DFT results

compound	space group	case	observed	theory	remark	highest-frequency Γ mode without LO–TO splitting [cm-1]
AlGaTe₃	Cc	under biaxial strain of -2% in the (100) plane	-	HSE12s	without LO-TO splitting	352
ordered Sn₀.₃Si₀.₇	I4̄m2	under biaxial strain of -1.5% in the (001) plane	-	GFN1-xTB (tight binding)	without LO-TO splitting	447
alpha′-Ag3In	Pm-3m	-1% uniaxial strain along [111]	-	BEEF-vdW	doubtful: the k-mesh, or the interpolation on it, may be too coarse; without LO-TO splitting	136
Sr₄Zr₃PbO₁₂	Im3̄m	-	-	BEEF-vdW	without LO-TO splitting	774
Ag₂CuAl	Imm2	-	-	PET-OMat-S (machine-learned potential)	without LO-TO splitting	251
VCu₃	Fm3̄m	-	-	PBEsol	without LO-TO splitting	264
CdZn₂S₂Se	C222	-	-	PBEsol	without LO-TO splitting	311
BaPbLu4O8	Amm2	+3% biaxial strain in the (001) plane, other dimensions held	-	PBEsol	without LO-TO splitting	524
Ru2Si3	I4/mmm	-	-	PBEsol	without LO-TO splitting	384
W₂RuPt	P4/mmm	-	-	PBEsol	without LO-TO splitting	215
SrMg₂PAs	I4mm	-	-	PET-OMAD-S (machine-learned potential)	without LO-TO splitting	332
Ga3Al2BAs6	P3m1	-0.8% biaxial strain in the (0001) plane	-	PBEsol	without LO-TO splitting	621
NiCu₂Sn₄	C2/m	uniaxial strain ∥ [001]: +1%	-	r2SCAN	without LO-TO splitting	227
Ge	-	external pressure of 2 GPa	Ge (diamond, Fd-3m) at ambient pressure: highest zone-centre phonon = 300.7 cm⁻¹ (single crystal, 298 K, Raman scattering)	PBEsol	without LO-TO splitting	296
ordered Cd₀.₅Hg₀.₅Te	R3m	-	-	Stillinger-Weber (force field)	without LO-TO splitting	201
TaPd	P4/nmm	uniaxial strain ∥ [100]: +1.6%	-	BLYP	without LO-TO splitting	169
Li₂CrOF₅	Cm	-	-	PET-OMat-S (machine-learned potential)	without LO-TO splitting	964
MoFe4	I4/m	-	-	EAM (force field)	without LO-TO splitting	286
Co₂IrSi₃	P4/mmm	-	-	PBEsol	without LO-TO splitting	425
CO	Pnma	-	CO (P213): highest zone-centre phonon = 2139 cm⁻¹ (Raman scattering)	SevenNet-l3i5+D3(BJ) (machine-learned potential)	doubtful: it relaxed to a cell whose proportions differ from the given one's by over 8%; without LO-TO splitting	2113
ordered NaLi₂P₀.₅Sb₀.₅	Pmm2	-	-	HSE06	without LO-TO splitting	461
BeCdZn₂S₄	R3m	under biaxial strain of +1.5% in the (0001) plane	-	r2SCAN	without LO-TO splitting	601
TiGe₂O₆	P3̄1m	-	-	PBEsol	without LO-TO splitting	743
ordered LaSn₀.₂₅Ge₀.₇₅	Cm	under biaxial strain of -1% in the (010) plane	-	r2SCAN	without LO-TO splitting	170